NiTlFeO$_{4}$ (space group #62) was studied in PBE+U, where its theoretical E$_{CBM}$ − E$_{VBM}$ over the mesh k-points only (may exceed the true E$_{g}$, taken as 0 if below 0.1 eV) equals 0.35 eV.

Within PBEsol, SnSi$_{5}$N$_{8}$ (space group #6) is found to have a cell volume per atom of 11.4 A^3/atom.

Within PBE, Ta2WPtSi4 (space group Pm) (+0.75% uniaxial strain along [010]) is found to have a near-Fermi-level density of states (DOS, window half-width ≈ 0.2 eV) of 0.587 states/eV per atom, an E$_{strain}$ of 0.206 meV atom⁻¹ and an applied uniaxial stress (σ > 0 for tension) of 0.473 GPa.

Within LDA, Cs$_{2}$Sn$_{2}$Cl$_{5}$Br (space group #65) is found to have a theoretical lowest direct bandgap of 0.460 eV.

Within PET-MAD-S 1.6 (machine-learned potential), TiSnS4 (space group Imma) is found to have a cell volume per atom of 21.8 A^3/atom.

Within r2SCAN, Sn$_{2}$Zn$_{3}$O$_{5}$ (space group #44) is found to have a formation enthalpy of -1.50 eV per atom.

Cs$_{2}$PbF$_{6}$ (space group #225) was studied in HSE06@PBE, where its theoretical VBM–CBM gap equals 5.57 eV.

A two-dimensional (2D) nanosheet of W$_{2}$Se$_{3}$S (-1% in-plane biaxial strain) was studied in HSE06@PBE, where its theoretical VBM–CBM gap equals 2.15 eV.

Within PBE, FeB-type ZrSi (remark: doubtful: it includes the strain energy of another functional's geometry) is found to have a formation enthalpy of -0.92 eV per atom. Experimentally, it has a formation enthalpy of -37 kcal/mol (FeB type, 298 K).

GdOBr (space group P4/nmm) was studied in PBEsol, where its magnetic moment per atom equals 2.33 μ_B/atom.

Within B3LYP, Ba$_{2}$SnTi$_{3}$O$_{9}$ (space group #123) is found to have a theoretical lowest direct bandgap of 3.023 eV.

Within r2SCAN+D4, InAlSb2 (space group P3m1) is found to have a cell volume per atom of 31.9 A^3/atom.

cinnabar HgTe (under 1 GPa) was studied in PBE0@PBE, where its theoretical lowest direct bandgap equals 1.693 eV. Experiment gives HgTe (F-43m) at ambient pressure a band gap of 0 eV (a semimetal, at an unstated temperature).

HfZrC$_{2}$ (space group #123) was studied in rev-vdW-DF2, where its minimum optical phonon frequency ω$_{min}$ at the Γ point (imaginary modes negative) equals 180.5 cm⁻¹.

Within optB88-vdW, a two-dimensional (2D) nanosheet of HfZrSiGeTe$_{8}$ (+2% uniaxial strain along the shortest lattice vector, other dimensions fixed) is found to have an EA of 3.52 eV.

ScAlB$_{2}$N$_{4}$ (space group #6) was studied in PBE, where its static dielectric constant equals 15.4.

Within PBE, TiO$_{2}$ (anatase) is found to have an energy difference ΔE with respect to the Pnma phase of -7.13 meV atom⁻¹.

Y$_{2}$ZnP$_{2}$Br$_{2}$ (space group #160) was studied in PET-OMat-S (machine-learned potential), where its minimum optical phonon frequency ω$_{min}$ at the Γ point (imaginary modes negative) equals 31.67 cm⁻¹.

In$_{3}$GaSe$_{2}$S$_{2}$ (space group #156) (-1.2% biaxial strain parallel to (0001)) was studied in PET-OMat-S+D3(BJ) (machine-learned potential), where its cell volume per atom equals 26.2 A^3/atom.

PbSiGe2 (space group P-4m2) (on the lattice of SnSiGe2) was studied in PBE (remark: doubtful), where its near-Fermi-level density of states (DOS, window half-width ≈ 0.2 eV) equals 0.070 states/eV per atom.

Within rev-vdW-DF2, PtZnO$_{2}$ (space group #129) (-2.25% (001) biaxial strain, out-of-plane dimension fixed) (remark: doubtful) is found to have a conduction-band effective mass of 0.21 m0.

SnSe2 (space group P-3m1) (on the lattice of PtSe2) was studied in r2SCAN+D3(BJ) (remark: doubtful: it relaxed to a cell whose proportions differ from the given one's by over 8%), where its near-Fermi-level density of states (DOS, window half-width ≈ 0.2 eV) equals 0.098 states/eV per atom.

Within PBEsol, Ge$_{7}$Si (space group #38) (remark: doubtful: the gap is so narrow that the bands may be crossed or inverted) is found to have a theoretical VBM–CBM gap of 0.12 eV.

ScBSb$_{2}$ (space group #8) was studied in PBE, where its near-Fermi-level density of states (DOS, window half-width ≈ 0.4 eV) equals 0.291 states/eV per atom.

Within PBE, Mo (space group Im-3m) is found to have a cell volume per atom of 15.8 A^3/atom. Experiment gives it a volume of 15.57 Å³/atom (diffraction).

Within non-SCC DFTB (tight binding), low cristobalite (SiO$_{2}$) (under 12 GPa) (remark: doubtful: it relaxed to a cell whose proportions differ from the given one's by over 8%) is found to have a cell volume per atom of 9.5 A^3/atom. As measured, SiO2 (P41212) at ambient pressure has a volume of 14.35 Å³/atom (diffraction).

Ta2W3CN4 (space group Amm2) was studied in r2SCAN, where its near-Fermi-level density of states (DOS, window half-width ≈ 0.2 eV) equals 0.322 states/eV per atom.

IrPtNi6Si8 (space group Pm) was studied in LAK, where its near-Fermi-level density of states (DOS, window half-width ≈ 0.4 eV) equals 0.259 states/eV per atom.

Within PBE, LaHfPt$_{2}$ (space group #38) is found to have a near-Fermi-level density of states (DOS, window half-width ≈ 0.2 eV) of 0.622 states/eV per atom and a mean Fermi velocity ⟨v$_{F}$⟩ of 4.368 10⁵ m/s.

Within PET-MAD-S 1.6 (machine-learned potential), TaWPt$_{2}$Te$_{8}$ (space group #10) (remark: without LO-TO splitting) is found to have a maximum zone-center phonon frequency (no LO-TO splitting) of 185 cm⁻¹.

CsBiRe$_{2}$O$_{8}$ (space group #164) (+3% biaxial strain parallel to (0001)) was studied in PBEsol, where its cell volume per atom equals 22.3 A^3/atom.

Within LAK, Ti6VC2N5 (space group R3m) is found to have a near-Fermi-level density of states (DOS, window half-width ≈ 0.4 eV) of 0.391 states/eV per atom.